Simulation summary

Compound & Space group & Method & Result & lab value \\
\hline
dittmarite-type KMnPO$_4$·H$_2$O & - & r2SCAN+U & maximum sphere-projected spin moment 4.21 μB; average spin splitting within 1 eV below the valence band maximum 0.003 eV; mean spin splitting ⟨ΔE$_s$⟩ of the empty bands (lowest 1 eV) 0.003 eV; ΔE (lowest non-altermagnetic order minus lowest altermagnetic order) 0.0 meV per magnetic atom & - \\
orthorhombic La$_4$GaGe$_3$ & Pmm2, no. 25 & r2SCAN meta-GGA & maximum sphere-projected spin moment 0.18 μB & - \\
tetragonal SrMnBi$_2$ & I4/mmm, no. 139 & r2SCAN+rVV10 & maximum sphere-projected spin moment 4.27 μB & ordered moment = 3.75 μB (for Mn, at 10 K, by neutron diffraction, on a single crystal) \\
orthorhombic Ra$_2$UO$_4$ & Pbam, no. 55 & r2SCAN+U & maximum sphere-projected spin moment 1.62 μB; ΔE (lowest non-altermagnetic order minus lowest altermagnetic order) -0.5 meV per magnetic atom & - \\
orthorhombic CoMoSeO$_6$ & P2$_1$2$_1$2, no. 18 & r2SCAN+U+rVV10 & maximum sphere-projected spin moment 2.61 μB; average spin splitting within 1 eV below the valence band maximum 0.024 eV; mean spin splitting ⟨ΔE$_s$⟩ of the empty bands (lowest 1 eV) 0.034 eV; ΔE (lowest non-altermagnetic order minus lowest altermagnetic order) 0.0 meV per magnetic atom & - \\
monoclinic Hf$_3$Mn$_2$Si$_4$ & C2/m, no. 12 & r2SCAN meta-GGA & maximum sphere-projected spin moment 2.47 μB & - \\
tetragonal Sc$_2$MnSnC & P4/mmm, no. 123 & r2SCAN meta-GGA & maximum sphere-projected spin moment 3.35 μB & - \\
cesium uranium telluride Cs2UTe3 & C2/m & r2SCAN+rVV10 & maximum sphere-projected spin moment 2.18 μB & - \\
orthorhombic Y$_4$CoNi$_3$ & Pmm2, no. 25 & r2SCAN meta-GGA & maximum sphere-projected spin moment 1.52 μB & - \\
monoclinic Sc$_2$MoMn$_3$ & C2/m, no. 12 & r2SCAN meta-GGA & maximum sphere-projected spin moment 3.31 μB & - \\
cubic Cu$_3$Fe$_4$CmO$_{12}$ & Im-3, no. 204 & r2SCAN+U & maximum sphere-projected spin moment 6.59 μB & - \\
monoclinic Cs$_2$CePaSe$_4$ & P2/m, no. 10 & r2SCAN+rVV10 & maximum sphere-projected spin moment 1.36 μB & - \\
tetragonal MgCoSn$_4$ & P4/mmm, no. 123 & r2SCAN meta-GGA & maximum sphere-projected spin moment 0.59 μB & - \\
tetragonal Ca$_2$MnRh$_4$Ge$_3$ & P-4m2, no. 115 & r2SCAN meta-GGA & maximum sphere-projected spin moment 3.77 μB & - \\
monoclinic BaCeI$_2$Br$_2$ & C2/c, no. 15 & r2SCAN+U & maximum sphere-projected spin moment 1.36 μB & - \\
monoclinic MnNi$_4$Ga & C2/m, no. 12 & r2SCAN meta-GGA & maximum sphere-projected spin moment 3.46 μB & - \\